Computed values

According to DD-PBE0, ZnAl2O4 spinel (space group Fd-3m) (-2.25% uniaxial strain along [111], other dimensions held) has a calculated band gap of 7.45 eV.
At the HSE06 hybrid DFT level, Cr3Si-type Nb3Rh (ε_biax = +1.5% in the (001) plane, all other strains zero) shows a calculated band gap of 0.00 eV. Experiment gives unstrained Nb3Rh (Pm-3n) a band gap of 0 eV (a metal, no gap).
At the r2SCAN meta-GGA level, Pb2NbO4 (space group No. 139) shows a calculated band gap of 0.00 eV.
At the r²SCAN+D3(BJ)-ATM level, AgIn (space group Cmcm) shows a calculated band gap of 0.00 eV.
At the HSE06 hybrid DFT level, Ca4Ni (space group No. 221) shows a calculated band gap of 0.00 eV.
At the DFT-LDA level, Ga4In2PSb5 (space group No. 156) shows a calculated band gap of 0.00 eV.
According to r2SCAN meta-GGA, ordered Ga0.6In0.4As0.8Sb0.2 (space group No. 160) has a calculated band gap of 0.00 eV.
According to evGW0@r²SCAN, Ga2AlP2Bi (space group No. 119) has a calculated band gap of 0.74 eV.